[SevenNet-l3i5+D3(BJ) (machine-learned potential)] Mg7S5Se2 (I-4m2): E_form = -1.42 eV/atom
[DFT (PBE)] NbV (Pm3̄m, #221): bulk modulus = 175 GPa; vs measured: NbV (alloy, Im-3m): bulk modulus 153.8 GPa (from elastic constants measured by in-situ neutron diffraction)